formula; space group; case; functional; remark; result; observed
SrBeAsH; P3m1; -; r²SCAN; -; "average ε_∞ 7.741; n_∞ (orientational average) 2.782"; -
AuZn5; P-62m; -1% biaxial strain in the (0001) plane; PBEsol; -; lowest q = 0 optical phonon frequency ν_opt (minus sign if imaginary) 82.45 cm⁻¹; -
LiInSi2O6; C222; -; r²SCAN; -; mean atomic volume 14.3 Å^3/atom; LiInSi2O6 (C2/c): volume 11.19 Å³/atom (diffraction)
Zn4OTe2S; P-42m; -; LDA; -; calculated E_gap 0.00 eV; -
TlMgGaI2Br4; C2; -; AM05; doubtful: it includes the strain energy of another functional's geometry; formation energy from the elements -0.94 eV atom⁻¹; -
NiCu3Ag2; P-3m1; under uniaxial strain of -1% in the [0001] direction; OFR2; -; "N(E) within ~0.2 eV of E_F 0.465 states/eV per atom; elastic strain energy 0.697 meV/atom; uniaxial stress (+ tensile, − compressive) -1.815 GPa"; -
MgYCu2; Fm-3m; -; PBEsol; -; formation energy from the elements -0.18 eV atom⁻¹; -
Hf4ZrS5Se5; P3m1; -; LDA; doubtful: the gap is so narrow that the bands may be inverted; effective mass of electrons 0.54 m_e; -
Pd9Mg2Zn; P-3m1; -; r2SCAN-L; -; formation energy from the elements -0.40 eV atom⁻¹; -
Ba4Tl3InBiAs3; Cm; -; PBEsol; -; "crystallographic density D_x 6.946 g/cm^3; mean nearest-neighbour distance 3.036 Å; lattice parameter along the a axis 23.13 Å; lattice parameter b 4.653 Å; unit-cell edge length c 8.103 Å; lattice parameter β (conventional cell) 110.3 °"; -
Cd3ZnO4; P-43m; -; PBEsol; -; lowest q = 0 optical phonon frequency ν_opt (minus sign if imaginary) 72.80 cm⁻¹; -
TaNb; Fd-3m; -; HSE06; -; calculated E_gap 0.00 eV; -
YRhPO; P4/nmm; -; SevenNet-l3i5 (machine-learned potential); -; formation energy from the elements -1.67 eV atom⁻¹; -
In2GaAs2Sb; P3m1; under uniaxial strain of +1.6% in the [0001] direction; optB86b-vdW; -; N(E) within ~0.2 eV of E_F 0.081 states/eV per atom; -
HfIrAuSn; I-4m2; in the unit cell of HfIrRhSn; SCAN+rVV10; -; calculated E_gap 0.00 eV; -
SrZrRh2; P4/mmm; -; r²SCAN; -; "crystallographic density D_x 7.874 g/cm^3; mean nearest-neighbour distance 2.885 Å; lattice parameter along the a axis 3.309 Å; unit-cell edge length c 7.410 Å; mean distance d_avg of the 5 nearest atoms from the Rh site 2.811 Å"; -